Relaxed structures from a DFT study of interstitial Ni in Ta3N5 (Cmcm)

They can include metastable forms and reference structures, such as a clean host or a free molecule. Learned potentials proposed many of the starting structures, and made any amorphous part.

A periodic cell (N50NiTa30, charge +2, atomic moments summing to 1.8 μB), relaxed in r2SCAN with forces of up to 0.38 eV/Å left:
81
Lattice="0 -10.2616 0 0 0 10.2984 -9.6807 -5.1308 0" pbc="T T T"
Ta -7.771 -11.681 0.593
Ta -3.835 -11.682 0.589
Ta -9.674 -6.48 0.618
Ta -5.805 -6.474 0.624
Ta -1.936 -6.483 0.623
N -5.807 -12.213 0.748
N -7.757 -7.101 0.763
N -3.864 -7.093 0.765
N -0.003 -7.094 0.758
N -1.933 -1.968 0.761
N -9.674 -14.894 1.222
N -7.721 -9.789 1.232
N -3.904 -9.788 1.227
Ni -5.812 -9.426 1.169
N -5.813 -4.634 1.219
N -1.947 -4.634 1.221
N -5.813 -7.778 2.474
Ta -9.672 -13.371 2.579
N -7.738 -12.679 2.57
Ta -7.837 -8.214 2.608
Ta -3.798 -8.212 2.61
N -1.901 -7.535 2.577
Ta -5.817 -3.119 2.587
Ta -1.962 -3.11 2.58
N -3.883 -2.419 2.573
N -0.042 -2.397 2.583
N -7.79 -9.77 3.925
N -3.816 -9.769 3.924
N -0.007 -9.766 3.929
N -5.809 -4.658 3.928
N -1.922 -4.636 3.928
N -5.811 -12.245 4.395
N -7.733 -7.078 4.357
N -3.887 -7.078 4.354
N 0 -7.091 4.396
N -1.942 -1.962 4.398
Ta -7.752 -11.627 4.53
Ta -3.866 -11.626 4.527
Ta -1.922 -6.478 4.542
Ta -0.015 -1.347 4.536
Ta -5.809 -6.481 4.594
Ta -7.743 -8.897 5.759
Ta -3.873 -8.896 5.761
Ta -0.008 -8.876 5.769
Ta -5.808 -3.724 5.766
Ta -1.927 -3.746 5.768
N -7.746 -13.412 5.909
N -9.664 -8.273 5.917
N -5.807 -8.283 5.918
N -1.949 -8.274 5.919
N -3.867 -3.153 5.906
N -7.718 -10.736 6.371
N -3.909 -10.736 6.369
N -5.806 -5.619 6.383
N -1.938 -5.598 6.376
N -0.006 -0.466 6.375
N -5.806 -12.973 7.719
N -9.677 -12.941 7.719
Ta -7.74 -12.268 7.707
Ta -3.856 -12.268 7.706
Ta -5.8 -7.133 7.725
Ta -1.91 -7.125 7.718
N -1.934 -2.679 7.717
Ta -0.008 -1.994 7.713
N -7.729 -7.831 7.757
N -3.883 -7.83 7.755
N -7.806 -10.741 9.068
N -3.802 -10.742 9.065
N -9.671 -5.605 9.072
N -5.811 -5.634 9.08
N -1.938 -5.606 9.071
N -7.736 -13.41 9.533
N -1.907 -8.277 9.535
N -3.88 -3.149 9.532
N -0.03 -3.147 9.532
Ta -7.828 -8.878 9.605
Ta -3.798 -8.882 9.606
Ta -9.671 -14.021 9.673
N -5.806 -8.386 9.651
Ta -5.814 -3.759 9.658
Ta -1.953 -3.763 9.674

A periodic cell (N50NiTa30, charge +1, atomic moments summing to 0.9 μB), relaxed in r2SCAN with forces of up to 0.21 eV/Å left:
81
Lattice="0 -10.2616 0 0 0 10.2984 -9.6807 -5.1308 0" pbc="T T T"
Ta -7.744 -11.656 0.596
Ta -3.859 -11.657 0.591
Ta -5.806 -6.497 0.631
Ta -1.929 -6.489 0.628
Ta -0.001 -1.352 0.621
N -5.806 -12.261 0.753
N -9.67 -12.218 0.76
N -7.76 -7.097 0.756
N -3.863 -7.092 0.757
N -1.945 -1.96 0.761
Ni -5.812 -9.449 1.093
N -7.73 -9.779 1.238
N -3.897 -9.78 1.234
N 0 -9.763 1.225
N -5.808 -4.655 1.228
N -1.943 -4.635 1.223
N -5.813 -7.649 2.542
Ta -9.678 -13.364 2.576
N -7.738 -12.683 2.575
Ta -7.79 -8.206 2.597
Ta -3.847 -8.206 2.597
N -1.914 -7.535 2.573
Ta -5.817 -3.124 2.579
Ta -1.956 -3.103 2.576
N -3.882 -2.423 2.577
N -0.028 -2.397 2.579
N -7.766 -9.767 3.925
N -3.843 -9.767 3.925
N -0.001 -9.767 3.926
N -5.812 -4.66 3.929
N -1.923 -4.636 3.925
N -9.679 -12.222 4.394
N -5.811 -12.245 4.394
N -7.746 -7.084 4.384
N -3.874 -7.082 4.38
N -1.943 -1.962 4.395
Ta -7.747 -11.625 4.526
Ta -3.871 -11.626 4.523
Ta -1.926 -6.481 4.537
Ta -0.011 -1.352 4.534
Ta -5.809 -6.492 4.573
Ta -7.745 -8.894 5.758
Ta -3.872 -8.894 5.759
Ta -0.006 -8.879 5.766
Ta -5.809 -3.737 5.763
Ta -1.93 -3.75 5.766
N -7.745 -13.418 5.907
N -9.671 -8.279 5.917
N -5.807 -8.286 5.919
N -1.943 -8.279 5.92
N -3.869 -3.156 5.904
N -7.721 -10.739 6.37
N -3.903 -10.738 6.368
N -5.803 -5.62 6.385
N -1.934 -5.601 6.376
N -0.014 -0.468 6.375
N -5.806 -12.976 7.718
N -9.675 -12.947 7.72
Ta -7.735 -12.274 7.71
Ta -3.86 -12.276 7.707
N -7.738 -7.824 7.75
Ta -5.8 -7.129 7.727
Ta -1.91 -7.128 7.723
N -1.937 -2.686 7.716
Ta -0.008 -1.997 7.719
N -3.874 -7.823 7.75
N -7.797 -10.744 9.062
N -3.811 -10.744 9.059
N -9.678 -5.603 9.072
N -5.815 -5.634 9.081
N -1.929 -5.604 9.073
N -7.736 -13.414 9.536
N -1.911 -8.275 9.541
N -3.879 -3.153 9.532
N -0.026 -3.145 9.536
Ta -7.801 -8.883 9.615
Ta -3.825 -8.885 9.614
N -5.807 -8.382 9.614
Ta -9.674 -14.019 9.678
Ta -5.814 -3.765 9.671
Ta -1.951 -3.76 9.678

A periodic cell (N50NiTa30, charge +2, net moment 2 μB), relaxed in HSE06 with forces of up to 0.14 eV/Å left:
81
Lattice="0 -10.2616 0 0 0 10.2984 -9.6807 -5.1308 0" pbc="T T T"
Ta -7.742 -11.65 0.584
Ta -3.841 -11.63 0.592
Ta -9.665 -6.532 0.601
Ta -5.817 -6.532 0.597
Ta -1.962 -6.5 0.598
N -5.795 -12.243 0.778
N -7.744 -7.159 0.751
N -3.892 -7.109 0.752
N -0.014 -7.113 0.781
N -1.918 -1.972 0.754
N -7.748 -9.816 1.207
N -3.866 -9.784 1.206
N -1.949 -4.652 1.204
N -9.463 -14.93 1.253
N -6.024 -4.669 1.252
Ta -5.742 -13.301 2.565
N -7.747 -12.853 2.564
Ta -7.754 -8.316 2.568
Ta -3.913 -8.264 2.567
Ta -0.085 -8.169 2.564
N -9.665 -7.581 2.566
N -5.83 -7.584 2.567
N -1.989 -7.566 2.566
Ni -7.748 -4.772 2.577
Ta -1.918 -3.13 2.565
N -3.828 -2.441 2.565
N -9.449 -14.929 3.888
N -7.74 -9.816 3.933
N -3.859 -9.785 3.933
N -6.032 -4.668 3.886
N -1.942 -4.651 3.93
N -0.015 -7.114 4.348
N -5.798 -12.243 4.353
N -7.745 -7.156 4.381
N -3.891 -7.107 4.379
N -1.92 -1.974 4.377
Ta -3.844 -11.632 4.541
Ta -9.668 -6.534 4.537
Ta -5.818 -6.533 4.54
Ta -1.964 -6.498 4.54
Ta -7.745 -11.651 4.554
Ta -9.669 -14.027 5.768
Ta -7.742 -8.898 5.772
Ta -3.864 -8.895 5.762
Ta -5.814 -3.764 5.765
Ta -1.936 -3.767 5.761
N -7.738 -13.412 5.911
N -9.674 -8.281 5.911
N -5.804 -8.282 5.912
N -1.92 -8.29 5.893
N -3.875 -3.163 5.895
N -5.756 -5.612 6.348
N -0.053 -0.482 6.347
N -7.747 -10.762 6.359
N -3.875 -10.749 6.363
N -1.928 -5.619 6.365
N -9.668 -13.006 7.719
N -5.806 -13.003 7.718
Ta -7.728 -12.293 7.719
Ta -3.854 -12.282 7.716
N -7.736 -7.826 7.718
N -3.854 -7.832 7.718
Ta -1.923 -7.15 7.718
Ta -9.677 -7.145 7.718
Ta -5.779 -7.145 7.717
N -1.937 -2.702 7.716
N -7.737 -10.763 9.075
N -3.868 -10.751 9.065
N -5.759 -5.613 9.084
N -1.925 -5.619 9.068
N -0.04 -0.483 9.084
N -7.74 -13.414 9.527
N -9.674 -8.283 9.521
N -5.804 -8.283 9.522
N -1.923 -8.293 9.543
N -3.876 -3.162 9.539
Ta -9.674 -14.027 9.661
Ta -7.743 -8.897 9.662
Ta -3.867 -8.898 9.67
Ta -5.815 -3.764 9.664
Ta -1.938 -3.765 9.668

A periodic cell (N50NiTa30, charge +1, net moment 1 μB), relaxed in HSE06 with forces of up to 0.18 eV/Å left:
81
Lattice="0 -10.2616 0 0 0 10.2984 -9.6807 -5.1308 0" pbc="T T T"
Ta -7.741 -11.64 0.584
Ta -3.86 -11.639 0.586
Ta -5.799 -6.511 0.598
Ta -1.942 -6.508 0.587
Ta -0.003 -1.379 0.598
N -5.809 -12.243 0.738
N -7.745 -7.116 0.743
N -3.874 -7.119 0.737
N 0 -7.112 0.736
N -1.935 -1.987 0.739
N -7.748 -9.789 1.199
N -3.867 -9.791 1.19
N -0.011 -9.784 1.196
N -5.804 -4.653 1.196
N -1.946 -4.659 1.19
Ta -7.756 -8.262 2.525
Ta -3.883 -8.268 2.544
Ta -0.037 -8.232 2.523
N -1.942 -7.566 2.54
Ta -5.792 -3.103 2.524
Ta -1.948 -3.137 2.544
N -3.872 -2.44 2.543
N -7.747 -12.716 2.563
N -5.803 -7.588 2.556
N -0.01 -2.461 2.558
Ni -7.743 -4.972 3.789
N -7.737 -9.754 3.935
N -3.866 -9.795 3.91
N -0.008 -9.796 3.896
N -5.794 -4.666 3.897
N -1.936 -4.663 3.91
N -7.744 -6.988 4.318
N -9.677 -12.255 4.357
N -5.816 -12.253 4.359
N -3.845 -7.138 4.359
N -1.965 -2.002 4.36
Ta -7.743 -11.636 4.504
Ta -3.884 -11.642 4.512
Ta -5.762 -6.564 4.542
Ta -1.922 -6.511 4.512
Ta -0.042 -1.432 4.542
Ta -3.861 -8.909 5.742
Ta -1.942 -3.777 5.742
Ta -7.742 -8.928 5.775
Ta -0.01 -8.893 5.771
Ta -5.793 -3.763 5.77
N -7.739 -13.399 5.893
N -9.671 -8.281 5.876
N -5.805 -8.282 5.878
N -1.926 -8.299 5.895
N -3.871 -3.171 5.895
N -3.88 -10.757 6.343
N -1.926 -5.625 6.343
N -7.748 -10.742 6.362
N -5.764 -5.617 6.354
N -0.042 -0.486 6.354
N -9.674 -12.972 7.7
N -5.801 -12.97 7.7
Ta -7.729 -12.287 7.72
Ta -3.851 -12.282 7.708
N -7.737 -7.83 7.702
N -3.865 -7.838 7.698
Ta -9.67 -7.143 7.712
Ta -5.788 -7.144 7.712
Ta -1.926 -7.149 7.707
N -1.927 -2.706 7.697
N -3.864 -10.751 9.052
N -7.736 -10.748 9.062
N -9.668 -5.62 9.062
N -5.806 -5.62 9.062
N -1.931 -5.62 9.052
N -7.74 -13.419 9.514
N -9.675 -8.289 9.514
N -5.804 -8.288 9.515
N -1.932 -8.292 9.511
N -3.867 -3.161 9.51
Ta -7.743 -8.887 9.657
Ta -3.871 -8.897 9.655
Ta -0.003 -8.898 9.658
Ta -5.804 -3.769 9.658
Ta -1.934 -3.767 9.655

A periodic cell (N50NiTa30), relaxed in HSE06 with forces of up to 0.21 eV/Å left:
81
Lattice="0 -10.2616 0 0 0 10.2984 -9.6807 -5.1308 0" pbc="T T T"
Ta -7.711 -11.631 0.618
Ta -3.898 -11.634 0.616
Ta -5.806 -6.527 0.598
Ta -1.922 -6.493 0.616
Ta -0.009 -1.359 0.615
N -5.807 -12.33 0.735
N -9.658 -12.228 0.76
N -7.77 -7.087 0.76
N -3.853 -7.082 0.761
N -1.961 -1.972 0.759
N -7.775 -9.786 1.24
N -3.853 -9.785 1.236
N -0.009 -9.766 1.219
Ni -5.81 -9.309 1.157
N -5.817 -4.681 1.222
N -1.934 -4.637 1.218
N -5.813 -7.685 2.528
N -7.731 -12.687 2.573
Ta -7.773 -8.228 2.591
Ta -3.862 -8.229 2.592
Ta 0 -8.233 2.564
N -1.912 -7.54 2.573
Ta -5.819 -3.148 2.566
Ta -1.955 -3.104 2.566
N -3.891 -2.426 2.574
N -0.033 -2.403 2.577
N -9.679 -14.9 3.931
N -7.775 -9.771 3.943
N -3.837 -9.771 3.942
N -5.808 -4.666 3.932
N -1.934 -4.638 3.93
N -5.812 -12.257 4.391
N -9.675 -12.229 4.385
N -7.748 -7.093 4.381
N -3.874 -7.09 4.378
N -1.948 -1.969 4.388
Ta -7.743 -11.627 4.536
Ta -3.875 -11.629 4.534
Ta -1.925 -6.486 4.532
Ta -0.012 -1.357 4.529
Ta -5.81 -6.495 4.575
Ta -7.75 -8.889 5.764
Ta -3.867 -8.889 5.764
Ta -0.003 -8.879 5.761
Ta -5.808 -3.736 5.763
Ta -1.933 -3.748 5.762
N -7.743 -13.408 5.913
N -9.678 -8.271 5.917
N -5.806 -8.286 5.921
N -1.934 -8.27 5.918
N -3.87 -3.148 5.911
N -7.724 -10.737 6.368
N -3.896 -10.736 6.365
N -5.811 -5.619 6.365
N -1.926 -5.6 6.365
N -0.014 -0.468 6.365
N -5.805 -12.977 7.711
N -9.675 -12.943 7.72
Ta -7.732 -12.271 7.725
Ta -3.861 -12.272 7.724
N -7.747 -7.821 7.735
N -3.864 -7.819 7.736
Ta -5.796 -7.14 7.73
Ta -1.911 -7.126 7.728
N -1.936 -2.682 7.715
Ta -0.002 -1.996 7.724
N -7.758 -10.742 9.072
N -3.855 -10.742 9.068
N -5.801 -5.631 9.071
N -1.92 -5.599 9.078
N -0.01 -0.468 9.078
N -7.738 -13.418 9.522
N -1.921 -8.268 9.537
N -3.875 -3.155 9.519
N -0.014 -3.137 9.532
N -5.807 -8.329 9.55
Ta -9.677 -14.008 9.684
Ta -7.762 -8.886 9.651
Ta -3.861 -8.887 9.65
Ta -5.811 -3.765 9.68
Ta -1.943 -3.746 9.686

A periodic cell (N50NiTa30, charge +2), relaxed in HSE06 with forces of up to 0.25 eV/Å left:
81
Lattice="0 -10.2616 0 0 0 10.2984 -9.6807 -5.1308 0" pbc="T T T"
Ta -7.808 -11.701 0.583
Ta -3.798 -11.699 0.579
Ta -9.656 -6.505 0.607
Ta -1.952 -6.506 0.614
Ta -5.805 -6.505 0.677
N -7.745 -7.119 0.766
N -3.876 -7.116 0.765
N -0.033 -7.122 0.769
N -1.903 -1.996 0.772
N -5.806 -11.944 0.862
Ni -5.809 -9.888 0.903
N -9.678 -14.917 1.206
N -7.691 -9.793 1.177
N -3.927 -9.794 1.177
N -1.947 -4.654 1.207
N -5.804 -4.582 1.158
N -7.753 -12.719 2.552
Ta -0.014 -8.271 2.574
Ta -7.791 -8.212 2.598
Ta -3.843 -8.214 2.597
N -1.938 -7.583 2.572
N -5.811 -7.544 2.574
Ta -5.818 -3.117 2.596
Ta -1.943 -3.139 2.576
N -3.866 -2.453 2.557
N -0.004 -2.441 2.581
N -7.76 -9.779 3.906
N -3.852 -9.779 3.907
N -0.011 -9.79 3.931
N -5.813 -4.653 3.921
N -1.917 -4.66 3.931
N -5.811 -12.25 4.376
N -7.745 -7.109 4.378
N -3.872 -7.108 4.376
N -0.003 -7.12 4.377
N -1.937 -1.99 4.38
Ta -7.756 -11.64 4.513
Ta -3.861 -11.641 4.511
Ta -5.807 -6.508 4.52
Ta -1.925 -6.5 4.542
Ta -0.01 -1.372 4.535
Ta -7.744 -8.901 5.739
Ta -3.869 -8.901 5.739
Ta -5.808 -3.74 5.748
Ta -0.002 -8.893 5.759
Ta -1.932 -3.761 5.759
N -7.743 -13.417 5.9
N -9.667 -8.289 5.922
N -5.805 -8.28 5.892
N -1.943 -8.29 5.924
N -3.868 -3.155 5.898
N -7.718 -10.748 6.339
N -3.903 -10.748 6.34
N -5.798 -5.62 6.367
N -1.936 -5.616 6.362
N -0.008 -0.485 6.363
N -9.669 -12.962 7.72
N -5.805 -12.967 7.708
Ta -7.742 -12.265 7.698
Ta -3.854 -12.266 7.696
N -7.716 -7.831 7.745
N -3.892 -7.83 7.746
Ta -5.798 -7.114 7.66
Ta -1.907 -7.139 7.713
N -1.939 -2.7 7.718
Ta -0.009 -2.008 7.708
N -7.859 -10.751 9.047
N -3.744 -10.751 9.046
N -5.815 -5.662 9.081
N -9.648 -5.618 9.071
N -1.954 -5.619 9.071
N -1.91 -8.283 9.526
N -0.025 -3.152 9.523
N -7.718 -13.401 9.556
Ta -7.812 -8.89 9.587
Ta -3.811 -8.891 9.588
Ta -5.812 -3.833 9.593
N -3.894 -3.138 9.552
Ta -9.675 -14.037 9.672
N -5.806 -8.418 9.723
Ta -1.947 -3.778 9.673

A periodic cell (N50NiTa30, charge +2), relaxed in HSE06 with forces of up to 0.18 eV/Å left:
81
Lattice="0 -10.2616 0 0 0 10.2984 -9.6807 -5.1308 0" pbc="T T T"
Ta -7.81 -11.694 0.579
Ta -3.797 -11.691 0.575
Ta -9.66 -6.501 0.602
Ta -1.949 -6.502 0.607
Ta -5.804 -6.512 0.671
N -5.806 -11.965 0.839
N -7.751 -7.114 0.767
N -3.87 -7.11 0.764
N -0.029 -7.124 0.761
N -1.907 -1.999 0.764
Ni -5.809 -9.866 1.025
N -7.739 -9.791 1.2
N -3.879 -9.791 1.199
N -0.002 -9.784 1.203
N -1.942 -4.654 1.204
N -5.805 -4.59 1.157
N -7.752 -12.721 2.548
Ta -0.008 -8.271 2.572
Ta -7.808 -8.216 2.6
Ta -3.827 -8.217 2.6
N -5.81 -7.595 2.551
N -1.929 -7.573 2.574
Ta -5.818 -3.121 2.588
Ta -1.949 -3.14 2.573
N -3.868 -2.454 2.555
N -0.013 -2.435 2.58
N -7.759 -9.782 3.915
N -3.854 -9.781 3.916
N -0.01 -9.787 3.929
N -5.809 -4.658 3.913
N -1.922 -4.657 3.929
N -5.811 -12.255 4.372
N -7.746 -7.106 4.371
N -3.873 -7.105 4.371
N -0.001 -7.119 4.379
N -1.939 -1.989 4.382
Ta -7.754 -11.642 4.518
Ta -3.862 -11.643 4.517
Ta -5.807 -6.511 4.519
Ta -1.923 -6.498 4.54
Ta -0.013 -1.368 4.536
Ta -7.743 -8.901 5.742
Ta -3.869 -8.903 5.742
Ta -5.809 -3.745 5.742
Ta 0 -8.891 5.757
Ta -1.933 -3.759 5.758
N -7.741 -13.419 5.897
N -9.668 -8.285 5.918
N -5.805 -8.282 5.892
N -1.942 -8.287 5.921
N -3.87 -3.156 5.896
N -7.721 -10.748 6.342
N -3.898 -10.748 6.344
N -5.803 -5.626 6.357
N -1.933 -5.614 6.362
N -0.006 -0.483 6.363
N -9.668 -12.956 7.715
N -5.805 -12.969 7.704
Ta -7.737 -12.265 7.699
Ta -3.858 -12.267 7.697
N -7.718 -7.833 7.744
N -3.891 -7.83 7.743
Ta -5.799 -7.118 7.662
Ta -1.906 -7.139 7.709
N -1.94 -2.696 7.714
Ta -0.009 -2.008 7.705
N -7.83 -10.749 9.05
N -3.774 -10.748 9.05
N -5.812 -5.657 9.081
N -9.652 -5.617 9.069
N -1.952 -5.617 9.069
N -1.914 -8.283 9.52
N -0.019 -3.153 9.517
N -3.889 -3.139 9.548
N -7.723 -13.401 9.552
Ta -7.803 -8.889 9.596
Ta -3.82 -8.89 9.596
Ta -5.811 -3.821 9.598
Ta -9.679 -14.036 9.668
N -5.805 -8.411 9.703
Ta -1.943 -3.776 9.67

A periodic cell (N50NiTa30, charge +3, net moment 1 μB), relaxed in DD-RSH-CAM with forces of up to 0.14 eV/Å left:
81
Lattice="0 -10.2616 0 0 0 10.2984 -9.6807 -5.1308 0" pbc="T T T"
Ta -7.746 -11.611 0.607
Ta -3.861 -11.613 0.604
Ta -5.805 -6.53 0.622
Ta -1.927 -6.499 0.625
Ta -0.002 -1.368 0.625
N -9.671 -12.239 0.775
N -5.807 -12.231 0.778
N -7.745 -7.109 0.766
N -3.869 -7.108 0.767
N -1.944 -1.977 0.77
N -7.725 -9.774 1.21
N -3.892 -9.774 1.208
N -0.01 -9.776 1.229
N -5.812 -4.634 1.228
N -1.928 -4.646 1.228
Ta -5.817 -13.337 2.579
N -7.743 -12.671 2.597
Ta -7.761 -8.266 2.557
Ta -3.873 -8.267 2.553
Ta -0.028 -8.258 2.567
N -9.673 -7.572 2.583
N -5.809 -7.551 2.554
N -1.946 -7.57 2.586
Ta -1.92 -3.129 2.565
N -3.873 -2.404 2.596
N -9.639 -14.909 3.935
N -7.84 -9.791 3.923
N -3.769 -9.788 3.92
N -5.794 -4.599 3.912
N -1.962 -4.645 3.936
N -5.809 -12.214 4.45
Ta -3.809 -11.65 4.446
N -7.708 -7.141 4.413
N -3.911 -7.14 4.419
N -0.018 -7.103 4.391
Ta -5.804 -6.419 4.425
N -1.916 -1.972 4.391
Ta -7.797 -11.654 4.455
Ta -9.667 -6.487 4.531
Ta -1.94 -6.49 4.525
Ta -7.826 -8.845 5.728
Ta -3.787 -8.839 5.726
Ta -9.668 -14.026 5.769
Ta -1.944 -3.763 5.773
Ta -5.806 -3.739 5.788
N -7.743 -13.416 5.939
N -1.906 -8.269 5.919
N -3.861 -3.144 5.943
N -0.02 -3.134 5.924
N -5.807 -8.637 6.057
N -5.815 -5.675 6.288
N -7.753 -10.732 6.382
N -3.868 -10.729 6.379
N -1.94 -5.61 6.359
N -0.004 -0.48 6.361
Ni -5.808 -10.64 6.662
N -5.804 -12.66 7.594
N -7.741 -7.787 7.72
N -3.866 -7.783 7.713
N -0.032 -7.839 7.739
Ta -9.651 -7.112 7.741
Ta -1.94 -7.111 7.738
N -1.893 -2.714 7.748
Ta -7.825 -12.305 7.773
Ta -5.794 -7.087 7.771
Ta -3.773 -2.045 7.774
N -7.744 -10.731 9.073
N -3.862 -10.729 9.071
N -5.797 -5.579 9.076
N -1.919 -5.604 9.095
N -0.003 -0.471 9.096
N -7.725 -13.42 9.511
N -1.937 -8.273 9.547
N -5.803 -8.244 9.537
N -3.884 -3.156 9.513
N -9.67 -8.272 9.551
Ta -7.755 -8.866 9.676
Ta -3.859 -8.866 9.676
Ta -0.019 -8.89 9.696
Ta -1.914 -3.759 9.691
Ta -5.808 -3.76 9.783

A periodic cell (N50NiTa30, charge +2, net moment 2 μB), relaxed in DD-RSH-CAM with forces of up to 0.11 eV/Å left:
81
Lattice="0 -10.2616 0 0 0 10.2984 -9.6807 -5.1308 0" pbc="T T T"
Ta -7.741 -11.65 0.588
Ta -3.842 -11.633 0.593
Ta -9.67 -6.531 0.594
Ta -5.809 -6.53 0.59
Ta -1.96 -6.497 0.596
N -5.796 -12.243 0.781
N -7.742 -7.145 0.758
N -3.887 -7.111 0.752
N -0.014 -7.114 0.783
N -1.92 -1.976 0.755
N -9.483 -14.932 1.247
N -7.747 -9.813 1.205
N -3.865 -9.787 1.201
N -6.002 -4.67 1.247
N -1.948 -4.652 1.204
N -7.744 -12.848 2.566
Ta -7.753 -8.317 2.566
Ta -3.912 -8.267 2.563
Ta -0.089 -8.172 2.563
N -9.665 -7.582 2.567
N -5.825 -7.583 2.566
N -1.986 -7.567 2.564
Ni -7.746 -4.835 2.574
Ta -1.916 -3.133 2.567
Ta -5.735 -3.039 2.565
N -3.826 -2.443 2.568
N -9.471 -14.932 3.892
N -7.739 -9.812 3.932
N -3.859 -9.784 3.93
N -6.008 -4.67 3.892
N -1.94 -4.653 3.934
N -0.013 -7.116 4.347
N -5.796 -12.243 4.351
N -7.744 -7.145 4.374
N -3.887 -7.113 4.377
N -1.923 -1.976 4.377
Ta -3.845 -11.628 4.544
Ta -9.675 -6.531 4.545
Ta -5.81 -6.531 4.547
Ta -1.96 -6.5 4.541
Ta -7.743 -11.649 4.55
Ta -9.672 -14.029 5.768
Ta -7.741 -8.898 5.769
Ta -3.864 -8.9 5.761
Ta -5.815 -3.763 5.766
Ta -1.938 -3.765 5.764
N -7.741 -13.41 5.909
N -9.673 -8.279 5.913
N -5.804 -8.28 5.913
N -1.922 -8.289 5.896
N -3.876 -3.159 5.899
N -7.747 -10.759 6.358
N -3.874 -10.751 6.366
N -5.758 -5.61 6.351
N -1.931 -5.618 6.363
N -0.052 -0.481 6.352
N -9.669 -13 7.719
N -5.81 -12.997 7.718
Ta -7.73 -12.287 7.72
Ta -3.857 -12.283 7.719
N -7.738 -7.824 7.717
N -3.858 -7.83 7.715
Ta -1.924 -7.151 7.716
Ta -9.677 -7.145 7.719
Ta -5.783 -7.143 7.717
N -1.938 -2.701 7.718
N -7.739 -10.758 9.078
N -3.868 -10.749 9.069
N -5.761 -5.61 9.08
N -1.927 -5.62 9.066
N -0.04 -0.481 9.081
N -7.741 -13.413 9.529
N -9.676 -8.282 9.521
N -5.806 -8.281 9.521
N -1.923 -8.289 9.539
N -3.876 -3.161 9.538
Ta -9.674 -14.026 9.66
Ta -7.744 -8.895 9.662
Ta -3.867 -8.894 9.668
Ta -5.816 -3.763 9.663
Ta -1.941 -3.768 9.668

A periodic cell (N50NiTa30, charge +1, net moment 1 μB), relaxed in DD-RSH-CAM with forces of up to 0.16 eV/Å left:
81
Lattice="0 -10.2616 0 0 0 10.2984 -9.6807 -5.1308 0" pbc="T T T"
Ta -7.739 -11.639 0.585
Ta -3.857 -11.638 0.587
Ta -5.798 -6.513 0.6
Ta -1.941 -6.507 0.588
Ta 0 -1.381 0.599
N -5.806 -12.243 0.742
N -7.744 -7.122 0.75
N -3.873 -7.121 0.737
N 0.001 -7.113 0.741
N -1.932 -1.989 0.738
N -7.747 -9.792 1.203
N -3.868 -9.791 1.19
N -0.008 -9.787 1.194
N -5.803 -4.656 1.195
N -1.943 -4.659 1.19
Ta -7.755 -8.261 2.536
Ta -3.884 -8.272 2.544
Ta -0.048 -8.235 2.522
N -1.947 -7.563 2.539
Ta -5.778 -3.105 2.523
Ta -1.942 -3.14 2.543
N -3.862 -2.436 2.543
N -7.744 -12.752 2.571
N -5.799 -7.589 2.558
N -0.008 -2.461 2.56
Ni -7.743 -4.932 3.714
N -7.737 -9.766 3.937
N -3.864 -9.794 3.913
N -0.055 -9.797 3.897
N -5.747 -4.667 3.899
N -1.934 -4.662 3.913
N -7.743 -7.006 4.316
N -5.809 -12.255 4.355
N -3.846 -7.141 4.362
N 0 -7.126 4.354
N -1.96 -2.006 4.362
Ta -7.742 -11.647 4.5
Ta -3.881 -11.64 4.513
Ta -5.753 -6.556 4.547
Ta -1.922 -6.509 4.513
Ta -0.048 -1.425 4.546
Ta -3.863 -8.909 5.747
Ta -1.943 -3.777 5.747
Ta -7.744 -8.914 5.767
Ta -0.014 -8.894 5.77
Ta -5.792 -3.763 5.771
N -7.74 -13.406 5.885
N -9.675 -8.278 5.88
N -5.804 -8.278 5.883
N -1.929 -8.297 5.901
N -3.872 -3.168 5.901
N -3.881 -10.755 6.343
N -1.928 -5.623 6.343
N -7.749 -10.739 6.352
N -5.781 -5.618 6.355
N -0.024 -0.487 6.354
N -9.675 -12.968 7.698
N -5.805 -12.966 7.699
Ta -7.731 -12.282 7.71
Ta -3.853 -12.279 7.71
N -7.74 -7.831 7.708
N -3.87 -7.832 7.702
Ta -9.667 -7.142 7.716
Ta -5.795 -7.143 7.716
Ta -1.929 -7.147 7.709
N -1.927 -2.7 7.7
N -7.738 -10.752 9.063
N -3.863 -10.749 9.054
N -9.667 -5.62 9.065
N -5.81 -5.619 9.065
N -1.933 -5.618 9.053
N -7.741 -13.417 9.509
N -9.676 -8.289 9.515
N -5.806 -8.289 9.516
N -1.932 -8.289 9.509
N -3.87 -3.159 9.508
Ta -7.745 -8.894 9.659
Ta -3.873 -8.896 9.655
Ta -0.002 -8.898 9.657
Ta -5.807 -3.768 9.658
Ta -1.936 -3.765 9.654
